Computed values

Q: What does HSE06 give for scandium on the strontium site in tetragonal perovskite HfSrO$_3$ (1 of 6 replaced) (remark: doubtful: the cell's symmetry or starting geometry may have kept it from a lower structure)?
A: The calculated widest gap near the Fermi level is 4.164 eV and the calculated gap between filled and empty levels is 1.455 eV.
In experiments on undoped HfSrO3 (cubic perovskite, Pm-3m), the band gap is 6.1 eV.

Q: What does r2SCAN+D3(BJ)-ATM+SOC give for the (111) face of In$_2$Mg$_6$N (space group No. 225) (5.1 Å slab) (remark: doubtful)?
A: The work function is 3.99 eV.

Task: estimate the HSE06 result for the (11$\bar{2}$0) face of ordered Ta$_{0.5}$Nb$_{0.5}$C (space group No. 160) (7.7 Å slab).
Answer: work function 3.99 eV

Q: What does r2SCAN give for the (010) face of ZrMg$_2$O$_4$ (space group No. 12) (8.3 Å slab)?
A: The electron affinity is 2.29 eV.

Task: estimate the HSE06 result for the (110) face of RhTaZr$_2$ (space group No. 123) (9.3 Å slab) (remark: doubtful: it includes the strain energy of another functional's geometry).
Answer: surface energy 1.91 J/m2

Task: estimate the LDA result for the (010) face of InAg$_2$ (space group No. 62) (4.2 Å slab).
Answer: work function 4.36 eV

Task: estimate the LDA result for Cd substituting for P in Mg2PN3 (space group Cmc21) (25% Cd).
Answer: net spin moment of the cell 2.999 μB and largest spin moment on one atom 0.521 μB

Q: What does r2SCAN+SOC give for neutral interstitial scandium in Sc$_5$Sb$_4$Bi (space group No. 71) (periodic cell with 30 atoms)?
A: The density of states within about 0.4 eV of the Fermi level is 0.392 states/eV per atom.

Q: What does PBEsol give for ZnLi$_3$Co$_8$Ge$_4$ (space group No. 139)?
A: The density of states within about 0.4 eV of the Fermi level is 0.664 states/eV per atom, the shear modulus (Hill average) is 85.59 GPa, the Young's modulus (Hill average) is 213.0 GPa, the highest zone-centre vibration of the computed cell is 493.1 cm⁻¹, the energy of mixing from Co2ZnGe and Co2LiGe in the P4/mmm structure is -30.52 meV/atom and the Poisson's ratio (Hill average) is 0.244.

Task: estimate the r2SCAN-L result for ZnRh$_6$Ir (space group No. 123).
Answer: density of states within about 0.4 eV of the Fermi level 1.078 states/eV per atom

Q: What does r2SCAN give for In$_4$MnMgSe$_5$S$_3$ (space group No. 1)?
A: The density of states within about 0.4 eV of the Fermi level is 0.080 states/eV per atom, the spin polarisation near the Fermi level is 91.72 % and the largest spin moment on one atom is 4.364 μB.

Q: What does PBEsol give for the (110) face of PtRhScMg (space group No. 216) (6.7 Å slab)?
A: The work function is 4.23 eV.

Task: estimate the HSE06 result for the (10$\bar{1}$0) face of Co$_3$Fe$_2$Ge (space group No. 164) (10.3 Å slab).
Answer: work function 4.28 eV

Q: What does optB88-vdW give for the (100) face of NiPd$_2$ (space group No. 139) (5.4 Å slab)?
A: The density of states within about 0.2 eV of the Fermi level is 1.561 states/eV per atom, the spin polarisation near the Fermi level is -67.00 % and the largest spin moment on one atom is 0.993 μB.

Task: estimate the HSE06 result for a neutral Ta-on-Nb antisite in TaNb4Ge3 (space group C2/c) (32-atom cell, from the pure elements) (remark: doubtful: it includes the strain energy of another functional's geometry).
Answer: defect formation energy 0.23 eV

Task: estimate the PBEsol result for the (110) face of BiNiO$_4$ (space group No. 109) (7.1 Å slab) (remark: doubtful).
Answer: work function 6.44 eV

Task: estimate the HSE06+D3(BJ) result for an ultrathin sheet of SnZnO$_3$ (space group No. 160) (1 monolayer) (remark: doubtful).
Answer: electron affinity 5.90 eV

Task: estimate the optPBE-vdW result for the (100) surface of YTe2 (space group P4/nmm) (11.0 Å film).
Answer: work function 5.49 eV

Q: What does HSEsol give for the (11-20) surface of FeCo3Pd2 (space group P3m1) (6.5 Å film)?
A: The calculated band gap is 0.00 eV.

Q: What does WC give for a neutral palladium-site vacancy (site 2 of 2) in In$_6$Pd$_6$Ca (space group No. 12) (26-atom cell, μ$_i$ = μ$_i$(pure element)) (remark: doubtful: it includes the strain energy of another functional's geometry)?
A: The defect formation energy is 1.59 eV.

Q: What does r2SCAN give for anhydrous phase B-type Mg$_{14}$Ge$_5$O$_{24}$?
A: The lattice constant a is 10.22 Å, the lattice constant b is 14.51 Å and the lattice constant c is 5.942 Å.
As measured, it has a = 10.231, b = 14.52, c = 5.947 Å (diffraction, on the paper's own axes).

Task: estimate the HISS result for the (100) surface of Ag2GeSSe2 (space group Cmc21) (12.1 Å film) (remark: doubtful: this k-mesh is coarse for a metal).
Answer: electron affinity 4.19 eV

Q: What does MS1 give for Sn substituting for Ga in ScTaGa (space group P4/nmm) (1 in 8)?
A: The density of states within about 0.4 eV of the Fermi level is 0.637 states/eV per atom.

Q: What does SevenNet-l3i5 (machine-learned potential) give for FeMnV$_6$Zr (space group No. 8)?
A: The bulk modulus is 159 GPa.